Task: estimate the PBEsol+DMFT result for TiVS2 (titanium vanadium sulfide) [P-31m].
Answer: calculated VBM–CBM gap 0.00 eV

Q: What does PBEsol give for Ge2Sn3C3 [Pm] (uniaxial strain ε = +1.5% along [100])?
A: The calculated VBM–CBM gap is 0.00 eV.

Task: estimate the BEEF-vdW result for TaCoRu [P63/mmc].
Answer: formation enthalpy -0.28 eV per atom

Q: What does r²SCAN give for Ir3Ni2 [I4/mmm]?
A: The volume is 12.9 Å3/atom.

Q: What does HLE17 give for Mo6Co7 μ phase?
A: The DOS within ~0.4 eV of E_F is 1.209 states/eV per atom, the DOS spin polarization near E_F is -23.60 % and the largest single-site spin moment (m_max) is 1.747 Bohr magnetons.

Task: estimate the LAK result for Ti2W2Co2NiPt [Cmmm].
Answer: DOS within ~0.2 eV of E_F 0.849 states/eV per atom

Q: What does PBEsol give for intermetallic Ir5Au [Cmmm] (biaxially strained by +1% in the (100) plane)?
A: The DOS within ~0.2 eV of E_F is 1.291 states/eV per atom, the E_strain is 4.593 meV per atom and the direction-averaged in-plane stress σ_ip (positive for tension) is 5.045 GPa.

Task: estimate the HSE06 result for Sr8Sn3GeP8 [P1] (at the lattice parameters of Ba8Sn3GeP8).
Answer: calculated lowest direct band-gap energy E_dir 1.155 eV

Task: estimate the SevenNet-0 (machine-learned potential) result for Ca2Sc2O5 (calcium scandium oxide) [P4/mmm] (remark: without LO-TO splitting).
Answer: maximum zone-center phonon frequency (no LO-TO splitting) 736 1/cm

Task: estimate the PBEsol result for intermetallic Sr2AgAuBi2 [P-4m2].
Answer: volume 29.4 Å3/atom

Q: What does HSE06+BSE give for CB4Cl6O [R3m] (sheared by +4.5% between the [0001] and [11-20] axes)?
A: The E_B of the lowest-lying direct exciton is 2.463 eV, the optical gap (lowest bright exciton) is 3.560 eV and the n(589 nm) with excitonic effects is 1.824.

Task: estimate the SevenNet-0 (machine-learned potential) result for Ti4C3O [R-3m].
Answer: formation enthalpy -1.38 eV per atom

Q: What does r²SCAN give for TaCr2Mo8 [C2/m]?
A: The formation enthalpy is 0.06 eV per atom.

In experiments on PtNi (disordered, Fm-3m), the saturation moment per atom is 0.25 μB (disordered, vibrating sample magnetometer).
Task: estimate the LDA result for PtNi [Pmmn].
Answer: magnetic moment per atom 0.44 μB per atom

Task: estimate the HSE06 result for intermetallic ThPb [I41/amd].
Answer: DOS within ~0.2 eV of E_F 0.689 states/eV per atom and average Fermi velocity 5.170 10⁵ m/s

Task: estimate the r²SCAN result for intermetallic Hf2Rh2Zn [P4/mbm].
Answer: formation enthalpy -0.69 eV per atom

Task: estimate the r²SCAN result for intermetallic Co2NiGa [P4/mmm].
Answer: DOS within ~0.2 eV of E_F 0.736 states/eV per atom, average Fermi velocity 2.441 10⁵ m/s, DOS spin polarization near E_F -55.44 % and largest single-site spin moment (m_max) 1.762 Bohr magnetons

Q: What does PBEsol give for Al2WO6 (aluminum tungsten oxide) [P-31m]?
A: The lowest zone-center optical phonon frequency (negative if imaginary) is 261.1 1/cm.

Q: What does PBEsol give for Hf3Nb2C3N2 [I4/mmm]?
A: The lowest zone-center optical phonon frequency (negative if imaginary) is 98.17 1/cm.

Task: estimate the r²SCAN result for V2Pt2S6TeSe [P1].
Answer: DOS within ~0.4 eV of E_F 0.243 states/eV per atom, DOS spin polarization near E_F 55.34 % and largest single-site spin moment (m_max) 1.226 Bohr magnetons

Task: estimate the PBEsol result for intermetallic Ta6CrOsRu4 [Immm] (at 6 GPa).
Answer: volume 15.0 Å3/atom

When unstrained Na2CuF4 (P21/c) is measured, the volume is 12.26 Å³/atom (diffraction).
Task: estimate the PBEsol result for Na2CuF4 [P21/c] (+2.4% biaxial strain in the (010) plane).
Answer: volume 12.6 Å3/atom

Q: What does r²SCAN give for Ag3NO3Se [R3c]?
A: The calculated VBM–CBM gap is 0.90 eV.

Q: What does HSEsol give for Ag2UF8 [I4/mmm]?
A: The calculated VBM–CBM gap is 2.86 eV.

Task: estimate the PBEsol result for intermetallic Mo3Rh [Pm-3n].
Answer: volume 15.0 Å3/atom

Q: What does PET-MAD-S 1.6 (machine-learned potential) give for intermetallic Sr2Pt4Ga3Al [P-4m2] (uniaxial strain ε = +1% along [001])?
A: The E_strain is 0.183 meV per atom and the axial stress under uniaxial loading (tensile positive) is 0.287 GPa.

Task: estimate the PBEsol result for intermetallic VAu2Ag6 [C2/m] (remark: not the ground state).
Answer: average distance from the V site to its 12 nearest neighbors 2.842 Å

Task: estimate the HSE06+D3(BJ) result for C4H12Sn [Pnma] (remark: doubtful).
Answer: m_h* (harmonic average over directions) 5.417 m0

Task: estimate the DD-RSH-CAM result for HfO3 (hafnium oxide) [Cmcm] (biaxially strained by +1% in the (010) plane).
Answer: strong-absorption onset (α = 10 μm⁻¹) 10.06 eV, optical reflectivity at a wavelength of 589 nm 7.953 %, refractive index at a wavelength of 589 nm 1.786, k (589 nm) 0.000, refractive index at a wavelength of 193 nm 1.924 and k (193 nm) 0.000

Task: estimate the HSE06 result for intermetallic TaZnAl2 [I-4m2].
Answer: DOS within ~0.2 eV of E_F 0.253 states/eV per atom, average Fermi velocity 7.155 10⁵ m/s, G_H 91.55 GPa, Young's modulus E in the Hill approximation 223.6 GPa, ΔE relative to I4/mmm 4.53 meV per atom and Poisson's ratio from the Hill-averaged bulk and shear moduli 0.221

Q: What does r²SCAN give for CsInTe (cesium indium telluride) [Cmcm]?
A: The density is 4.826 g/cm³, the average nearest-neighbour interatomic distance is 3.257 Å, the unit cell dimension a is 4.587 Å, the unit cell dimension b is 19.97 Å, the length of lattice vector c is 5.640 Å and the average distance from the Cs site to its 8 nearest neighbors is 3.930 Å.

Q: What does PBEsol give for ScInGa2O6 (scandium indium gallium oxide) [Imm2]?
A: The K_0 is 190 GPa.